MnFe₂Al₃ (space group Cmmm, No. 65), in the unit cell of MnFe₂Ga₃ by GGA-PBEsol -> total magnetic moment per atom 0.95 μ_B/atom
ZrRuCo₄ (space group F4̄3m, No. 216), biaxial ε_∥ = +2%, (001) plane by BEEF-vdW -> total magnetic moment per atom 1.09 μ_B/atom
MnFe₅Ga₄ (space group P4/mmm, No. 123), sheared by +2.25% between the [100] and [001] axes by LDA -> total magnetic moment per atom 0.42 μ_B/atom
Cr₂OSeBr₂ (space group Pmmn, No. 59), P = 1 GPa by mBEEF -> total magnetic moment per atom 1.00 μ_B/atom
Mn₃B₄ (space group Immm, No. 71) by GGA-PBEsol -> total magnetic moment per atom 0.65 μ_B/atom
O (space group P4₂/mnm, No. 136), P = 2 GPa by r²SCAN+D3(BJ) -> total magnetic moment per atom 1.00 μ_B/atom
Ti₂Ir₂Co₂ZnAl (space group P4̄m2, No. 115) by GGA-PBEsol -> total magnetic moment per atom 0.13 μ_B/atom
MnCoGe (space group P6₃/mmc, No. 194), uniaxial strain ∥ [112̄0]: -1.5% by r²SCAN -> total magnetic moment per atom 1.45 μ_B/atom; vs lab value: unstrained MnCoGe (P63/mmc): net moment 0.927 μB/atom